Simulation summary

Formula; Symmetry; System; Theory; Remark; Result; measured
orthorhombic Ga₃LiO₂N₂; Pmc2₁, No. 26; -; r²SCAN; -; conduction-band effective mass 0.28 m0; -
orthorhombic Hg₂V₆Ta₃B₁₆; Immm, No. 71; -; r²SCAN; -; magnetization M 0.00 μB per atom; -
L21 InAg₂Sc(331) surface; -; -; r²SCAN; -; E_surf 1.23 J/m2; -
rhombohedral Mg₂Lu₂Si₂Te(011̄5) surface; R3̄m, No. 166; -; r2SCAN+rVV10; -; VBM depth below vacuum 3.90 eV; -
orthorhombic beryllium telluride (BeTe); Pnnm, No. 58; -; r2SCAN+rVV10; -; "calculated density 4.81 g/cm3; energy of cohesion 3.57 eV atom⁻¹"; BeTe (F-43m): density 5.09 g/cm³, cohesive energy 661 kJ/mol (heats of formation)
Zr2Ta2PbSnC3; P3m1; -; r²SCAN; -; ΔEf -0.61 eV atom⁻¹; -
tetragonal VHfLi₂O₄; I4̄m2, No. 119; -; r2SCAN+U; -; incompressibility 137 GPa; -
monoclinic CoTe₃; P2₁/c, No. 14; -; r²SCAN; -; magnetization M 0.12 μB per atom; -
monoclinic C₆H₅O₃N; P2₁, No. 4; -; r2SCAN+rVV10; -; cell volume per atom 9.1 Å³ per atom; volume 9.62 Å³/atom (200 K, diffraction)
hexagonal Ni₄LaB; P6/mmm, No. 191; -; r²SCAN; -; "calculated density 8.26 g/cm3; energy above the convex hull of competing phases -2 meV atom⁻¹; energy of cohesion 5.17 eV atom⁻¹; N(EF) 0.40 per eV per atom"; -
rhombohedral AlInSbAs(011̄8) surface; R3m, No. 160; -; r2SCAN+rVV10; -; E_surf 0.74 J/m2; -
hexagonal Al₄As₆O₂₁; P6̄2c, No. 190; -; r²SCAN; -; ΔEf -1.88 eV atom⁻¹; -
alpha-gallium oxide; R3̄c, No. 167; Hᵢ; a hydrogen-like model (on r2SCAN's band mass); a hydrogen-like estimate; "interstitial H donor level below the CBM (HSE06) 0.02 eV; deepest defect transition level measured from the nearer of the VBM and CBM (HSE06) 0.02 eV"; -
Li2HgSnTe4; I-42m; -; HSE; -; computed energy band gap 1.27 eV; -
CoNi8Cu6; P-3m1; -; r²SCAN; -; cell volume per atom 10.9 Å³ per atom; -
trigonal Zr₂GaNS₂; P3̄m1, No. 164; -; r²SCAN; -; ΔEf -1.41 eV atom⁻¹; -
Ni9O14; P-1; -; r2SCAN+U; -; incompressibility 133 GPa; -
Mn(NO3)2; Pa-3; -; r2SCAN+rVV10; -; "calculated density 2.73 g/cm3; energy above the convex hull of competing phases 115 meV atom⁻¹; energy of cohesion 4.08 eV atom⁻¹"; Mn(NO3)2 (orthorhombic): density 2.2 g/cm³ (298 K)
orthorhombic barium sulfide (BaS); Cmcm, No. 63; -; HSE06+D3; -; "computed direct band gap 2.89 eV; computed Eg (with SOC) 2.84 eV; calculated density 4.90 g/cm3; energy above the convex hull of competing phases 108 meV atom⁻¹"; "BaS (Fm-3m): band gap 4.0 eV; BaS (NaCl structure, Fm-3m): smallest direct gap 3.94 eV (2 K, at X); BaS (cubic, Fm-3m): density 4.25 g/cm³ (298 K)"
monoclinic SrH₂S₄; P2₁/c, No. 14; -; rev-vdW-DF2; -; ΔEf -0.64 eV atom⁻¹; -
CoNiAlSi2; P3m1; -; r²SCAN; -; "calculated density 5.47 g/cm3; energy above the convex hull of competing phases 24 meV atom⁻¹; energy of cohesion 4.95 eV atom⁻¹; N(EF) 0.26 per eV per atom"; -
cubic GdNaCs₂H₆; Fm3̄m, No. 225; -; r2SCAN+rVV10; -; "calculated density 3.85 g/cm3; energy above the convex hull of competing phases 93 meV atom⁻¹; energy of cohesion 2.47 eV atom⁻¹"; -
BeGa2SiN4; Pc; (110) surface; r²SCAN; may be polar; E_surf 1.98 J/m2; -
orthorhombic HgAg₃; Amm2, No. 38; -; r²SCAN; -; cell volume per atom 18.3 Å³ per atom; -
orthorhombic Bi₂RuSr₇; Cmc2₁, No. 36; -; r2SCAN+rVV10; -; "calculated density 4.85 g/cm3; energy above the convex hull of competing phases 177 meV atom⁻¹; energy of cohesion 2.95 eV atom⁻¹; N(EF) 0.49 per eV per atom"; -
trigonal V₇CH₃Se₁₄; P3, No. 143; -; r2SCAN+rVV10; -; cell volume per atom 20.2 Å³ per atom; -
cubic MoV(110) surface; Pm3̄m, No. 221; -; r²SCAN; -; E_surf 2.90 J/m2; -
RbIrO3; P63/mmc; -; HSE; -; computed energy band gap 0.09 eV; -
rhombohedral Hf₆YN₉; R3̄, No. 148; -; r2SCANh; -; ΔEf -1.86 eV atom⁻¹; -
monoclinic Pa₂ThCsO₃N₃; C2/m, No. 12; -; HSE; -; computed energy band gap 2.76 eV; -
NiPtP4; P-1; (110) surface, slab: large; the study of adsorption in HSE06+D4 (starting from r2SCAN+D4's structures); -; CO adsorption energy (HSE06+D4) -0.85 eV; -
low-temperature red lead; -; -; GGA-PBEsol; -; cell volume per atom 18.6 Å³ per atom; volume 18.12 Å³/atom (5 K, diffraction)